HISS+SOC gives AuBi (P63/mmc) a mean atomic volume of 25.5 Å^3/atom.
DFT (PBEsol) predicts that KNa2VO4 (I-42m, tetragonal) has a mean atomic volume of 15.0 Å^3/atom.
MS0 predicts that chalcopyrite copper gallium ditelluride has a mean atomic volume of 26.8 Å^3/atom.
As measured, C10F8 (P21/c) at ambient pressure has a volume of 11.76 Å³/atom (100 K, diffraction). PET-OMat-S+D3(BJ) (machine-learned potential) gives perfluoronaphthalene (C10F8) (at p = 0.5 GPa) a mean atomic volume of 12.4 Å^3/atom.
r2SCAN+D3(BJ) gives ZrNiAs (Cmcm, orthorhombic) (+1.6% (001) biaxial strain) a mean atomic volume of 16.8 Å^3/atom.
vdW-DF3-opt1 predicts that HfSnO4 (I-4m2, tetragonal) has a mean atomic volume of 14.0 Å^3/atom.
DFT (PBEsol) gives SnZrO3 (Amm2, orthorhombic) (+1% (010) biaxial strain) a mean atomic volume of 14.5 Å^3/atom.
DFT (r2SCAN) gives Fr8ZrSnTe8 (Amm2, orthorhombic) a mean atomic volume of 54.2 Å^3/atom.